Simulation summary

Compound  Space group  expt.  Theory  Result
triclinic C8H23AgN2O5  P-1  -  r2SCAN+rVV10  n-type DOS effective mass 3.4 m_0; effective density of states at the conduction band edge at room temperature 1.6e+20 cm⁻³; energy separation between the two lowest conduction bands 0.31 eV; mh* 16 m_0; mdh* 11 m_0; effective density of states in the valence band at room temperature 8.6e+20 cm⁻³
tetragonal AgMg2GaTe4  I-42m  -  r2SCAN+rVV10  n-type DOS effective mass 0.30 m_0; effective density of states at the conduction band edge at room temperature 4.2e+18 cm⁻³; energy separation between the two lowest conduction bands 0.82 eV; mh* 0.79 m_0; mdh* 0.99 m_0; effective density of states in the valence band at room temperature 2.5e+19 cm⁻³
triclinic Fr4Pd(PO4)2  P-1  -  DFT (r2SCAN)  n-type DOS effective mass 15 m_0; effective density of states at the conduction band edge at room temperature 1.4e+21 cm⁻³; energy separation between the two lowest conduction bands 1.18 eV; mh* 46 m_0; mdh* 18 m_0; effective density of states in the valence band at room temperature 2e+21 cm⁻³
rhombohedral TlErTe2  R-3m  -  r2SCAN+rVV10  n-type DOS effective mass 2.8 m_0; effective density of states at the conduction band edge at room temperature 1.2e+20 cm⁻³; energy separation between the two lowest conduction bands 0.42 eV; mh* 0.22 m_0; mdh* 0.22 m_0; effective density of states in the valence band at room temperature 2.6e+18 cm⁻³
orthorhombic ZnP2  Pna21  ZnP2 (P21/c): hole mass 4.27 m_e (along a, exciton reflectivity and transmission spectra)  DFT (r2SCAN)  n-type DOS effective mass 1.4 m_0; effective density of states at the conduction band edge at room temperature 4e+19 cm⁻³; energy separation between the two lowest conduction bands 0.00 eV; mh* 0.53 m_0; mdh* 1.4 m_0; effective density of states in the valence band at room temperature 4e+19 cm⁻³
Li4FeSbTe2O12  P1  -  r2SCAN+U  n-type DOS effective mass 0.68 m_0; effective density of states at the conduction band edge at room temperature 1.4e+19 cm⁻³; spacing of the two lowest conduction bands in the spin channel of the CBM 0.42 eV; mh* 6.5 m_0; mdh* 9.2 m_0; effective density of states in the valence band at room temperature 7e+20 cm⁻³
KPbDyBr6  P-31c  -  r2SCAN+rVV10  n-type DOS effective mass 3.2 m_0; effective density of states at the conduction band edge at room temperature 1.4e+20 cm⁻³; energy separation between the two lowest conduction bands 0.00 eV; mh* 5.9 m_0; mdh* 11 m_0; effective density of states in the valence band at room temperature 8.7e+20 cm⁻³
BaCoV2O8  P-3  -  r2SCAN+U  n-type DOS effective mass 13 m_0; effective density of states at the conduction band edge at room temperature 1.1e+21 cm⁻³; spacing of the two lowest conduction bands in the spin channel of the CBM 0.85 eV; energy separation to the opposite-spin conduction band minimum 0.34 eV; mh* 5.7 m_0; mdh* 7.6 m_0
trigonal CsK2Sb2Br9  P-3m1  -  r2SCAN+rVV10  n-type DOS effective mass 1.5 m_0; effective density of states at the conduction band edge at room temperature 4.4e+19 cm⁻³; energy separation between the two lowest conduction bands 0.10 eV; mh* 0.74 m_0; mdh* 1.4 m_0; effective density of states in the valence band at room temperature 4e+19 cm⁻³
orthorhombic BaCuO2Cl  Cmcm  -  DFT (r2SCAN)  n-type DOS effective mass 6.9 m_0; effective density of states at the conduction band edge at room temperature 4.6e+20 cm⁻³; energy separation between the two lowest conduction bands 0.00 eV; mh* 2.4 m_0; mdh* 3.2 m_0; effective density of states in the valence band at room temperature 1.4e+20 cm⁻³
triclinic Y3NbO7  P-1  -  DFT (r2SCAN)  n-type DOS effective mass 3.8 m_0; effective density of states at the conduction band edge at room temperature 1.8e+20 cm⁻³; energy separation between the two lowest conduction bands 0.10 eV; mh* 3.8 m_0; mdh* 5.9 m_0; effective density of states in the valence band at room temperature 3.6e+20 cm⁻³
tetragonal TlMnBr2F  P4/mmm  -  r2SCAN+U+rVV10  n-type DOS effective mass 0.26 m_0; effective density of states at the conduction band edge at room temperature 3.4e+18 cm⁻³; spacing of the two lowest conduction bands in the spin channel of the CBM 1.31 eV; mh* 0.50 m_0; mdh* 0.47 m_0; effective density of states in the valence band at room temperature 8e+18 cm⁻³
cubic Cs2ZrCl6  Fm-3m  -  r2SCAN+rVV10  n-type DOS effective mass 8.6 m_0; effective density of states at the conduction band edge at room temperature 6.3e+20 cm⁻³; energy separation between the two lowest conduction bands 0.00 eV; mh* 2.4 m_0; mdh* 8.8 m_0; effective density of states in the valence band at room temperature 6.6e+20 cm⁻³
monoclinic YScO2(O2)  Cm  -  DFT (r2SCAN)  n-type DOS effective mass 6.4 m_0; effective density of states at the conduction band edge at room temperature 4e+20 cm⁻³; energy separation between the two lowest conduction bands 0.15 eV; mh* 2.1 m_0; mdh* 3.9 m_0; effective density of states in the valence band at room temperature 1.9e+20 cm⁻³
monoclinic AuRh(SO4)2  C2/m  -  DFT (r2SCAN)  n-type DOS effective mass 4.3 m_0; effective density of states at the conduction band edge at room temperature 2.2e+20 cm⁻³; energy separation between the two lowest conduction bands 0.45 eV; mh* 2.6 m_0; mdh* 6.1 m_0; effective density of states in the valence band at room temperature 3.8e+20 cm⁻³
monoclinic Rb3ScS3  C2/m  -  r2SCAN+rVV10  n-type DOS effective mass 2.4 m_0; effective density of states at the conduction band edge at room temperature 9.6e+19 cm⁻³; energy separation between the two lowest conduction bands 0.64 eV; mh* 11 m_0; mdh* 8.9 m_0; effective density of states in the valence band at room temperature 6.7e+20 cm⁻³
tetragonal Ba2S3  I41md  -  r2SCAN+rVV10  n-type DOS effective mass 4.3 m_0; effective density of states at the conduction band edge at room temperature 2.2e+20 cm⁻³; energy separation between the two lowest conduction bands 0.00 eV; mh* 1.3 m_0; mdh* 4.3 m_0; effective density of states in the valence band at room temperature 2.3e+20 cm⁻³
Rb2Mn2(SO4)3  P213  -  r2SCAN+U  n-type DOS effective mass 0.50 m_0; effective density of states at the conduction band edge at room temperature 8.9e+18 cm⁻³; spacing of the two lowest conduction bands in the spin channel of the CBM 0.19 eV; mh* 34 m_0; mdh* 14 m_0; effective density of states in the valence band at room temperature 1.3e+21 cm⁻³
orthorhombic CuGaSeS  I212121  -  DFT (r2SCAN)  n-type DOS effective mass 0.13 m_0; effective density of states at the conduction band edge at room temperature 1.2e+18 cm⁻³; energy separation between the two lowest conduction bands 1.31 eV; mh* 0.79 m_0; mdh* 0.90 m_0; effective density of states in the valence band at room temperature 2.1e+19 cm⁻³
rhombohedral ordered K2Se0.5S0.5  R-3m  -  r2SCAN+rVV10  n-type DOS effective mass 0.35 m_0; effective density of states at the conduction band edge at room temperature 5.3e+18 cm⁻³; energy separation between the two lowest conduction bands 2.01 eV; mh* 13 m_0; mdh* 21 m_0; effective density of states in the valence band at room temperature 2.4e+21 cm⁻³
orthorhombic BaZnOSe  Cmcm  -  DFT (r2SCAN)  n-type DOS effective mass 0.31 m_0; effective density of states at the conduction band edge at room temperature 4.4e+18 cm⁻³; energy separation between the two lowest conduction bands 0.92 eV; mh* 0.75 m_0; mdh* 0.94 m_0; effective density of states in the valence band at room temperature 2.3e+19 cm⁻³
rhombohedral Cm6ReO12  R-3  -  DFT (r2SCAN)  n-type DOS effective mass 9.2 m_0; effective density of states at the conduction band edge at room temperature 7e+20 cm⁻³; spacing of the two lowest conduction bands in the spin channel of the CBM 0.04 eV; mh* 50 m_0; mdh* 16 m_0; effective density of states in the valence band at room temperature 1.6e+21 cm⁻³
monoclinic Ca2Cr2O7  C2/m  -  r2SCAN+U  n-type DOS effective mass 5.4 m_0; effective density of states at the conduction band edge at room temperature 3.1e+20 cm⁻³; spacing of the two lowest conduction bands in the spin channel of the CBM 0.12 eV; mh* 13 m_0; mdh* 11 m_0; effective density of states in the valence band at room temperature 9.5e+20 cm⁻³
monoclinic P2NHF4  P21/c  -  r2SCAN+rVV10  n-type DOS effective mass 3.3 m_0; effective density of states at the conduction band edge at room temperature 1.5e+20 cm⁻³; energy separation between the two lowest conduction bands 0.00 eV; mh* 4.9 m_0; mdh* 5.4 m_0; effective density of states in the valence band at room temperature 3.1e+20 cm⁻³